DFT results

According to DFT (PBE), Cs2RbF3 in I4/mmm (+1.2% biaxial strain in the (110) plane) has a calculated Eg of 5.11 eV.

According to PBE0, KLaZr2O6 in Amm2 has a calculated min. direct gap of 5.889 eV.

At the SevenNet-l3i5 (machine-learned potential) level, NaInO in P4/mmm shows a Hill-averaged shear modulus GH of 35.40 GPa, a Hill-averaged Young's modulus of 80.61 GPa and a max. Γ phonon freq. (computed cell) of 335.1 cm⁻¹.

When unstrained BaTiO3 (tetragonal perovskite, P4mm) is measured, the highest zone-centre phonon is 520 cm⁻¹ (powder, 300 K, Raman spectroscopy). According to rigid-ion Morse (force field), cubic BTO ((001)-plane biaxial strain: +1%) (remark: without LO-TO splitting) has an ω_max(Γ) of 643 cm⁻¹.